MgSnN2 (Pbam), wavelength: 470, thickness: 500, diameter: 20, bias: 1.2, gap: HSE06, bands: semilocal / HSE06, with r2SCAN's spin-orbit correction / computed photodiode Eg 2.03 eV
orthorhombic Fe1 Ni5 (Cmmm, No. 65) / r2SCAN / ρ 9.01 g/cm^3 / E_hull (compound itself excluded from the hull) 3 meV atom⁻¹ / cohesive energy 4.74 eV per atom / D(EF) 0.61 per eV per atom
Mn6Ti5Ge7O30 (P-1) / derived from displacements and Berry phases for the dielectric response (r2SCAN+U) / lowest polar phonon frequency 48 1/cm
Pb5Ti5O14 (P1) / r2SCAN+U / shear modulus μ 33 GPa / E 83 GPa
monoclinic Al1 Ba2 O5 Y1 (P2_1/m, No. 11), (10-1) surface plane / r2SCAN (remark: may be polar) / surface energy γ 2.0 J/m2
filled skutterudite CeFe4P12 (Im-3, No. 204) / r2SCAN / shear modulus μ 145 GPa / E 339 GPa
WGe2 (I4/mmm), (101) surface / r2SCAN / surface energy γ 1.5 J/m2
tetragonal ordered In0.5Al0.5S (I4/mcm, No. 140) / HSE06 (remark: or more) / minimum same-k energy spacing from the lowest conduction band to the next near the conduction band minimum in HSE06 3 eV
CrMn4SiB2 (I4/mcm) / r2SCAN / volume per atom 10 Å3/atom
monoclinic Mg1 N6 Zr4 (C2/c, No. 15) / r2SCAN / shear modulus μ 112 GPa / E 280 GPa
KMoO2 (R-3m), temperature: 300 / r2SCAN+U / four-phonon scattering fraction for heat-carrying modes at 300 K from the Boltzmann transport equation with r2SCAN+U 26.1 % / r2SCAN+U BTE phonon MFP at 50% thermal conductivity accumulation at 300 K 22.6 nm
rhombohedral Cd4 Mg3 Sn1 Te8 (R3m, No. 160) / r2SCAN+rVV10 / formation energy -0.6 eV per atom
monoclinic O7 Pt3 Zn1 (P2/m, No. 10) / r2SCAN+U / net spin moment 0.0 μB per atom
2H-tungsten diselenide (P6_3/mmc, No. 194) / r2SCAN+rVV10 / volume per atom 21 Å3/atom [expt.: volume = 20.15 Å³/atom (diffraction)]
Zr8N7 (Fm-3m) / isotropic Eliashberg theory in r2SCAN / Tc (isotropic Migdal–Eliashberg) 8.7 K
tetragonal Ba1 Fe2 Sb2 (I4/mmm, No. 139), double counting: fixed, bands: r2scan, kelvin: 600 / r2SCAN+DMFT at 600 K with a fixed double counting / relative resistivity variation (assumed scattering rate 1/τ → 0.1/τ) 1 % / DMFT-calculated S²/ρ in the PM phase at 600 K 1.3 μW/(cm K²) / paramagnetic DMFT electronic thermal conductivity at 600 K 4.2 W/(m K)